Simulation summary

We ran HSEsol on scandium phosphate (I4̄, no. 82) ((001) plane strained biaxially by +0.8%) and found that its computed bandgap is 6.8 eV. When unstrained ScPO4 (I41/amd) is measured, the optical gap is 7.5 eV (powder, exciton peak in VUV luminescence excitation spectrum).

We ran GW (G0W0@PBE) on cubic BaZrO3 (Pm-3m) (+2.4% biaxial strain in the (110) plane) and found that its computed bandgap is 4.3 eV. When unstrained BaZrO3 (cubic perovskite, Pm-3m) is measured, the band gap is 4.8 eV (powder, UV-visible spectroscopy).

When AlScY₂O₆ (P6̄m2, no. 187) ((0001) plane strained biaxially by +0.5%) is calculated with r2SCAN, the computed bandgap is 3.6 eV.

When Ba₃B₂As₄ (P2₁2₁2₁, no. 19) is calculated with r2SCAN, the computed bandgap is 1.6 eV.

When a sheet of GeSe is calculated with PBEsol, the computed bandgap is 0.9 eV.

We ran revPBE+D3(BJ) on PbCdPF (P6̄m2, no. 187) and found that its computed bandgap is 0.0 eV.

We ran HSE06@PBE on HfZrO4 (Cmmm) (+2% uniaxial strain along [001]) and found that its computed bandgap is 5.6 eV.

We ran PBEsol0 on Ti₂ZrPb₃O₉ (Cm, no. 8) ((001) plane strained biaxially by +1%) and found that its computed bandgap is 4.1 eV.

When rhombohedral lanthanum aluminate ((112̄0) plane strained biaxially by +3%) is calculated with HSE06@PBE, the computed bandgap is 5.1 eV. In the lab, unstrained LaAlO3 (perovskite, R-3c) shows a band gap of 5.6 eV.

We ran PBEsol on Fe₃InO₆ (R3, no. 146) ((0001) plane strained biaxially by +1%) and found that its computed bandgap is 0.5 eV.

When Cs₅Cl₃Br₂ (Cmmm, no. 65) (-1% uniaxial strain parallel to [010]) is calculated with PBE0@PBE, the computed bandgap is 6.9 eV.

When TiHf₃O₈ (P4̄m2, no. 115) is calculated with revPBE, the computed bandgap is 2.3 eV.

We ran PBE0 on LaCsSeTe (Pmm2, no. 25) and found that its computed bandgap is 3.3 eV.

We ran HSE06@PBE on wurtzite CdTe (P63mc) and found that its computed bandgap is 1.6 eV. Experiment gives CdTe (wurtzite, P63mc) a band gap of 1.53 eV (nanostructure, micro-photoluminescence).

We ran PBEsol on MnVZr (Imma, no. 74) (in the ZrNbMn lattice) (remark: doubtful) and found that its computed bandgap is 0.0 eV.

When SnGeSe₂ (Pmc2₁, no. 26) (+1.5% (001) biaxial strain, out-of-plane dimension fixed) is calculated with GW (G0W0@PBEsol), the computed bandgap is 1.0 eV.

We ran r2SCAN on NbScSr₂O₆ (Amm2, no. 38) and found that its computed bandgap is 1.9 eV.

When SnPb₃SeTe₃ (P4/mmm, no. 123) is calculated with PBEsol, the computed bandgap is 0.0 eV.

When HfNb₂N₃ (C2/m, no. 12) is calculated with r2SCAN, the computed bandgap is 0.0 eV.

We ran LDA on WTa₅C₂N₄ (Cm, no. 8) and found that its computed bandgap is 0.0 eV.

We ran HSE06 on Be₃HgS₃Se (P3m1, no. 156) and found that its computed bandgap is 2.2 eV.

We ran HSE06 on Pb₆SiO₈ (P6₃mc, no. 186) and found that its computed bandgap is 3.3 eV.

When cristobalite-type boron phosphate is calculated with PBE, the computed bandgap is 7.5 eV.

When Tl2BiSbSe4 (C2/m) (+2% biaxial strain in the (010) plane) is calculated with HSEsol (remark: doubtful: the gap is so narrow that the bands may be crossed or inverted), the computed bandgap is 0.0 eV.

We ran GW (G0W0@LDA) on MoWS₄ (P6̄m2, no. 187) and found that its computed bandgap is 1.3 eV. In the lab, MoWS4 (alloy, P63/mmc) shows a band gap of 1.4 eV (photoluminescence at ambient conditions).

We ran HSEsol on SnGe3 (P3m1) (+4.5% shear strain between [1-100] and [11-20]) (remark: doubtful: the step to a band edge, which was taken from another method's bands, may not hold here) and found that its computed bandgap is 0.0 eV.

We ran PBE0@PBE on paraelectric lithium niobate and found that its computed bandgap is 5.3 eV. As measured, LiNbO3 (R3c) has an optical gap of 3.81 eV (powder, direct allowed Tauc fit, UV-Visible Tauc plot).

When h-boron nitride (P6₃/mmc, no. 194) (+0.8% uniaxial strain parallel to [112̄0]) is calculated with PBE, the computed bandgap is 3.4 eV. In experiments on unstrained BN (hexagonal, P63/mmc), the band gap is 5.95 eV (single crystal, direct).

We ran revPBE on InGaAsSb (Pmm2) and found that its computed bandgap is 0.0 eV.

When Ga₈Te₂Se₃S₃ (P3m1, no. 156) is calculated with HSEsol, the computed bandgap is 1.2 eV.

We ran HSE06@PBE on Zn₂CdO₃ (Cm, no. 8) (+0.75% uniaxial strain parallel to [100]) and found that its computed bandgap is 1.8 eV.

When CeYCo4Si4 (C2/m) is calculated with PBE, the computed bandgap is 0.0 eV.